At the optB88-vdW level, orthorhombic Zr$_2$TiN$_3$ (space group #71) (remark: doubtful: it includes the strain energy of another functional's geometry) shows a formation energy per atom of -1.92 eV atom⁻¹. At the PET-OMat-S (machine-learned potential) level, tetragonal Fe$_6$CoPt (space group #123) (+1% biaxial strain in the (001) plane, other dimensions held) shows a total energy per atom referenced to zero strain of 2.677 meV atom⁻¹ and a mean biaxial stress (tension positive) of 3.417 GPa. According to PBEsol, orthorhombic CoNiGeSi (space group #25) (-3% biaxial strain in the (100) plane) has a volume per atom of 11.7 Å³/atom. According to PET-OMat-S (machine-learned potential), tetragonal Hf$_2$SnSiO$_8$ (space group #119) (remark: without LO-TO splitting) has a highest phonon wavenumber at q = 0 (without LO–TO splitting) of 916 1/cm. According to MACE-MPA-0 (machine-learned potential), rhombohedral Ga$_3$Al$_2$NAs$_4$ (space group #160) has a formation energy per atom of -0.26 eV atom⁻¹. According to PBEsol, orthorhombic MnFe$_3$ (space group #25) (+1.6% biaxial strain in the (010) plane) has a distance from Mn to its farthest first-shell neighbor of 2.498 Å and a relative change in the (010) interplanar spacing of -0.784 %. At the PBE+D3(BJ) level, NiSbTe4 (space group P2/m) (-0.8% uniaxial strain along [100]) shows a near-Fermi-level density of states (DOS, window half-width ≈ 0.2 eV) of 0.594 states/eV per atom. At the PBE level, cubic AuCoPtSn (space group #216) shows a formation energy per atom of 0.07 eV atom⁻¹. At the HSEsol level, cubic Ge$_3$As$_4$ (space group #220) (-0.8% biaxial strain in the (001) plane) (remark: doubtful: the step to a band edge, which was taken from another method's bands, may not hold here) shows a calculated VBM–CBM gap of 0.00 eV. According to PBEsol, B2 CoAl (+1.5% uniaxial strain along [111]) has a lattice parameter along the a axis of 2.832 Å, a ρ of 6.284 g/cm3, an average nearest-neighbor distance of 2.443 Å, a d$_{min}$(Al–first shell) of 2.443 Å, a distance from Al to its farthest first-shell neighbor of 2.481 Å and a mean ε$_{trans}$ of -0.277 %. When unstrained CoAl (CsCl type, Pm-3m) is measured, a = 2.86 Å. When unstrained CoAl (B2, Pm-3m) is measured, the density is 6.14 g/cm³ (from lattice parameters). At the EAM (force field) level, cubic Mo$_6$PtAl (space group #200) (+1.6% biaxial strain in the (110) plane) shows a total energy per atom referenced to zero strain of 9.638 meV atom⁻¹ and a mean biaxial stress (tension positive) of 5.896 GPa. According to PBE, layered perovskite Sr$_2$MoO$_4$ (space group #139) (at 2 GPa) has a volume per atom of 14.3 Å³/atom. According to PBEsol, SrRuO3 (space group I4/mcm) (+3.6% uniaxial strain along [100]) has a magnetization M of 0.30 Bohr magnetons per atom. As measured, unstrained SrRuO3 (Pnma) has a saturation moment per atom of 0.32 μB. At the AM05 level, orthorhombic Sb$_2$V$_2$P$_3$Cl$_3$ (space group #25) (at 2 GPa) shows a volume per atom of 20.9 Å³/atom. According to r2SCAN, trigonal LaScO$_3$ (space group #156) (at 16 GPa) (remark: doubtful) has a hole conductivity effective mass (directional harmonic mean) of 1.200 m_0. At the AM05 level, Ba2ZrRuO6 (space group P4/mmm) (remark: not the ground state; doubtful: it includes the strain energy of another functional's geometry) shows a formation energy per atom of -2.63 eV atom⁻¹. At the LDA level, tetragonal Na$_4$IrO$_4$ (space group #87) (-1.2% uniaxial strain along [110]) shows a maximum atom-resolved spin moment of 1.267 μB, a total energy per atom referenced to zero strain of 0.706 meV atom⁻¹ and a uniaxial stress (+ tensile, − compressive) of -1.348 GPa. According to MS2, Ge2CO6 (space group C2) has a calculated direct gap E$_g$,dir of 4.244 eV. At the PBE level, ZrWO5 (space group I4mm) shows a ρ of 4.268 g/cm3, an average nearest-neighbor distance of 1.878 Å, a lattice parameter along the a axis of 5.328 Å, a unit-cell parameter c of 9.734 Å and a mean distance between the zirconium site and the 5 closest atoms of 2.031 Å. According to PBE+D3(BJ), trigonal Sn$_2$S$_3$Se (space group #156) (remark: doubtful) has a static k value of 16.5. According to AM05, monoclinic Cs$_3$BrI$_2$ (space group #12) (at 1.5 GPa) has a volume per atom of 41.8 Å³/atom. At the PBE0@PBE level, trigonal Al$_3$PAsSb (space group #156) (+0.75% shear strain between [0001] and [11-20]) shows a calculated VBM–CBM gap of 1.75 eV. According to LDA, NbW2CN2 (space group P-6m2) (-2.4% uniaxial strain along [0001]) has a volume per atom of 10.1 Å³/atom. According to LDA, monoclinic Pb$_2$SnTiO$_6$ (space group #14) has a calculated direct gap E$_g$,dir of 1.470 eV. At the PBE level, eta-Hf$_3$N$_2$ (space group #166) (+2% uniaxial strain along [0001], other dimensions held) shows an average nearest-neighbor distance of 2.285 Å, a d$_{min}$(N–first shell) of 2.270 Å and a distance from N to its farthest first-shell neighbor of 2.307 Å. At the LDA level, monoclinic In$_3$AlN$_4$ (space group #7) shows a hole conductivity effective mass (directional harmonic mean) of 0.292 m_0. According to TPSS, cubic BiTiBaNaO6 (space group F-43m, no. 216) (remark: doubtful: it includes the strain energy of another functional's geometry) has a formation energy per atom of -2.11 eV atom⁻¹. According to LDA, a two-dimensional structure of Al$_6$Se$_5$S (remark: doubtful) has a hole conductivity effective mass (directional harmonic mean) of 2.535 m_0. At the PBEsol level, delta′-NbN shows a near-Fermi-level density of states (DOS, window half-width ≈ 0.2 eV) of 0.208 states/eV per atom and an average v$_F$ of 4.580 10⁵ m/s. According to PBEsol0, tetragonal Ba$_3$ZrTi$_2$O$_9$ (space group #123) (-1.2% biaxial strain in the (001) plane) has a calculated direct gap E$_g$,dir of 4.097 eV. At the LDA level, LiI (space group Fm-3m) (at 3 GPa) shows a volume per atom of 22.3 Å³/atom. Measurements on LiI (Fm-3m) at ambient pressure find a volume of 27.00 Å³/atom (diffraction). According to SevenNet-0 (machine-learned potential), tetragonal W$_6$PtPd (space group #123) has a volume per atom of 15.9 Å³/atom.